{"compound": "Bi2FeAlO6", "space_group": "#146", "method": "MACE-MPA-0 (machine-learned potential)", "remark": "not the ground state; without LO-TO splitting", "highest optical phonon frequency at Γ [cm⁻¹]": 616}
{"compound": "LaB2", "space_group": "#191", "system": "biaxially strained by +1.5% in the (11-20) plane", "method": "PET-MAD-S 1.6 (machine-learned potential)", "remark": "without LO-TO splitting", "highest optical phonon frequency at Γ [cm⁻¹]": 563}
{"compound": "Ta2Nb3P5", "space_group": "R-3m", "method": "PET-OMAD-S (machine-learned potential)", "remark": "without LO-TO splitting", "highest optical phonon frequency at Γ [cm⁻¹]": 414}
{"compound": "V4TiCN4", "space_group": "#156", "method": "SevenNet-l3i5 (machine-learned potential)", "remark": "without LO-TO splitting", "highest optical phonon frequency at Γ [cm⁻¹]": 831}
{"compound": "ordered Cs0.5Na0.5F", "space_group": "#166", "method": "SevenNet-0 (machine-learned potential)", "remark": "without LO-TO splitting", "highest optical phonon frequency at Γ [cm⁻¹]": 249}
{"compound": "RuB2", "space_group": "#59", "system": "uniaxially strained by -2.4% along [100]", "method": "PBE", "remark": "without LO-TO splitting", "highest optical phonon frequency at Γ [cm⁻¹]": 834}
{"compound": "InSe", "space_group": "R3m", "system": "+0.75% biaxial strain in the (0001) plane", "method": "PBE+D3(BJ)", "remark": "without LO-TO splitting", "highest optical phonon frequency at Γ [cm⁻¹]": 221, "experiment": "unstrained InSe (gamma (layered), R3m): highest zone-centre phonon 227 cm⁻¹ (Raman)"}
{"compound": "In2GaP3", "space_group": "I-4m2", "method": "PBEsol+D3", "remark": "without LO-TO splitting", "highest optical phonon frequency at Γ [cm⁻¹]": 355}
{"compound": "NbW3S2Se6", "space_group": "#6", "method": "GFN1-xTB (tight binding)", "remark": "without LO-TO splitting", "highest optical phonon frequency at Γ [cm⁻¹]": 410}
{"compound": "cristobalite-like BPO4", "system": "-3% (001) biaxial strain, out-of-plane dimension fixed", "method": "PBE", "remark": "without LO-TO splitting", "highest optical phonon frequency at Γ [cm⁻¹]": 1082}
{"compound": "B2 CsBr", "system": "in the CsCl lattice", "method": "LDA", "remark": "without LO-TO splitting", "highest optical phonon frequency at Γ [cm⁻¹]": 118, "experiment": "unstrained CsBr (Pm-3m): highest zone-centre phonon 76.39 cm⁻¹ (measured phonon dispersion)"}
{"compound": "CsGeBrI2", "space_group": "Cm", "method": "PBE", "remark": "without LO-TO splitting", "highest optical phonon frequency at Γ [cm⁻¹]": 181}
{"compound": "BeMg2O3", "space_group": "#44", "method": "MACE-MPA-0 (machine-learned potential)", "remark": "without LO-TO splitting", "highest optical phonon frequency at Γ [cm⁻¹]": 702}
{"compound": "vacancy-ordered double perovskite Cs2TeCl6", "system": "biaxially strained by -1% in the (001) plane", "method": "r2SCAN", "remark": "without LO-TO splitting", "highest optical phonon frequency at Γ [cm⁻¹]": 281, "experiment": "unstrained Cs2TeCl6 (Fm-3m): highest zone-centre phonon 289 cm⁻¹ (single crystal, Raman)"}
{"compound": "OsSb2", "space_group": "#58", "system": "uniaxially strained by -1% along [100]", "method": "PBEsol", "remark": "without LO-TO splitting", "highest optical phonon frequency at Γ [cm⁻¹]": 236}
{"compound": "Ni2ZnPb", "space_group": "Fm-3m", "method": "PET-OMat-S (machine-learned potential)", "remark": "without LO-TO splitting", "highest optical phonon frequency at Γ [cm⁻¹]": 163}
{"compound": "ordered Ga0.5Al0.5N", "space_group": "#156", "system": "uniaxially strained by +1% along [1-100]", "method": "PET-OMat-S+D3(BJ) (machine-learned potential)", "remark": "without LO-TO splitting", "highest optical phonon frequency at Γ [cm⁻¹]": 702}
{"compound": "BN", "space_group": "#187", "system": "shear strain of +1.5% between the [1-100] and [0001] directions", "method": "vdW-DF-cx", "remark": "doubtful: differences from other cells or methods may come from unequal k-meshes, smearings or other settings; without LO-TO splitting", "highest optical phonon frequency at Γ [cm⁻¹]": 1392, "experiment": "unstrained BN (hexagonal, AA' stacking, P63/mmc): highest zone-centre phonon 1366 cm⁻¹ (Raman spectroscopy)"}
{"compound": "Be3CS", "space_group": "P3m1", "system": "-2.4% biaxial strain in the (0001) plane", "method": "PBE+D3(BJ)", "remark": "without LO-TO splitting", "highest optical phonon frequency at Γ [cm⁻¹]": 765}
{"compound": "ordered Zr0.5Ti0.5S2", "space_group": "#164", "system": "shear strain of +5.4% between the [0001] and [1-100] directions", "method": "MACE-MPA-0+D3(BJ) (machine-learned potential)", "remark": "without LO-TO splitting", "highest optical phonon frequency at Γ [cm⁻¹]": 345}
{"compound": "ordered In0.5Al0.5Sb", "space_group": "#115", "method": "PBEsol", "remark": "without LO-TO splitting", "highest optical phonon frequency at Γ [cm⁻¹]": 309}
{"compound": "GaBP2", "space_group": "P-4m2", "method": "MACE-MPA-0 (machine-learned potential)", "remark": "without LO-TO splitting", "highest optical phonon frequency at Γ [cm⁻¹]": 493}
{"compound": "B2 TaRu", "method": "r2SCAN", "remark": "without LO-TO splitting", "highest optical phonon frequency at Γ [cm⁻¹]": 141}
{"compound": "CaSrSn2O6", "space_group": "#123", "system": "at a pressure of 12 GPa", "method": "rigid-ion Morse (force field)", "remark": "without LO-TO splitting", "highest optical phonon frequency at Γ [cm⁻¹]": 932}
{"compound": "CoCu3", "space_group": "#225", "method": "PET-OMat-S (machine-learned potential)", "remark": "without LO-TO splitting", "highest optical phonon frequency at Γ [cm⁻¹]": 246}
{"compound": "rhombohedral perovskite LaAlO3", "system": "uniaxially strained by +2.25% along [11-20]", "method": "r2SCAN", "remark": "without LO-TO splitting", "highest optical phonon frequency at Γ [cm⁻¹]": 752}
{"compound": "TaMn2", "space_group": "P63/mmc", "system": "+0.8% biaxial strain in the (0001) plane", "method": "CHGNet 0.3.0 (machine-learned potential)", "remark": "without LO-TO splitting", "highest optical phonon frequency at Γ [cm⁻¹]": 183}
{"compound": "hcp Au", "space_group": "#194", "method": "EAM (force field)", "remark": "without LO-TO splitting", "highest optical phonon frequency at Γ [cm⁻¹]": 128}
{"compound": "RhPtPb4", "space_group": "Cmme", "method": "MACE-MPA-0 (machine-learned potential)", "remark": "without LO-TO splitting", "highest optical phonon frequency at Γ [cm⁻¹]": 113}
{"compound": "Cr2Ga", "space_group": "#139", "method": "SevenNet-l3i5 (machine-learned potential)", "remark": "without LO-TO splitting", "highest optical phonon frequency at Γ [cm⁻¹]": 310}
{"compound": "Ga5PAs3Sb", "space_group": "#160", "system": "in the In5PAs3Sb lattice", "method": "r2SCAN", "remark": "without LO-TO splitting", "highest optical phonon frequency at Γ [cm⁻¹]": 268}
{"compound": "TiV2NbO8", "space_group": "#71", "method": "SevenNet-0 (machine-learned potential)", "remark": "without LO-TO splitting", "highest optical phonon frequency at Γ [cm⁻¹]": 690}